Computed values

crystal, symmetry, system, theory, remark, calculated minimum vertical band gap [eV], observed
ZrTi3O8, C222, "biaxial ε_∥ = +2.4%, (010) plane", DFT-PBE, -, 2.060, -
GaP, R-3m, -, GW (G0W0 from PBE), -, 1.867, GaP (F-43m): smallest direct gap 2.78 eV (E0 end point of the alloy series)
Bi2OS2, -, 2D sheet, DFT-PBEsol, -, 1.007, -
GaAlO3, R3c, -, GLLB-SC, -, 6.530, "GaAlO3 (alloy, R-3c): band gap 6.45 eV (film, XPS energy-loss onset)"
SnGe3Se3Te, Pm, -, HSE06@PBE, -, 0.769, -
alpha-LiAlO2, -, "+2.4% biaxial strain in (0001), no Poisson relaxation", HSE06@PBE, -, 7.718, -
Hf2N2S, Immm, -, WC, -, 1.990, -
B3AlP4, P-4m2, -, GFN1-xTB (tight binding), -, 1.103, -
tetragonal YOCl, -, "+3% biaxial strain in (001), no Poisson relaxation", GW (G0W0 from PBEsol), -, 7.108, -
InS, I4/mcm, P = 2 GPa, DFT-PBE, doubtful: the gap is so narrow that the bands may be crossed or inverted, 0.024, "InS (β, orthorhombic) at ambient pressure: smallest direct gap 2.58 eV"
Sb2Se3, Pnma, -, r²SCAN+rVV10, -, 0.994, "smallest direct gap 1.17 eV (orthorhombic, 298 K)"
WMoSe4, P-6m2, -, B3LYP, -, 2.233, "WMoSe4 (alloy, P63/mmc): smallest direct gap 1.56 eV (optical absorption at room temperature)"
CdPbS2, R3m, on the lattice of CdHgS2, HSE06@PBE, -, 2.221, -
Si3Sn, P-4m2, -, HSE06+SOC, -, 0.977, -
ZnHfSb2, R3m, -, DFT-PBE, -, 1.089, -
CdZnTe2, R3m, "[1-100], [0001] shear strain component = +2.4%", HSE06@PBE, -, 1.509, -
BiVC2, P63mc, -1.2% biaxial strain in the (0001) plane, DFT-PBE, doubtful: the gap is so narrow that the bands may be crossed or inverted, 0.556, -
GaY2N3, P3m1, -, PBEsol0, -, 2.553, -
CdMg3S2Se2, Cmm2, +0.75% biaxial strain in the (001) plane, r²SCAN+D4, -, 2.795, -
TlGaS2, P3m1, -, HSE06@PBE, -, 1.123, "TlGaS2 (monoclinic, C2/c): smallest direct gap 2.62 eV (single crystal, low temperature, exciton peak plus estimated exciton binding energy, exciton absorption)"
Ga7Te10, R32, at 2 GPa, DFT-PBEsol, -, 0.782, -
GaSbSe2Te, -, 2D sheet, DFT-PBEsol, doubtful: the gap is so narrow that the bands may be crossed or inverted, 0.918, -
MgZnO2, R-3m, under uniaxial strain of +1.2% in the [0001] direction, GW (G0W0 from PBE), -, 4.474, "MgZnO2 (alloy, P63mc): band gap 4.5 eV (film)"
CdMgSSe, P3m1, -, revPBE, -, 1.421, -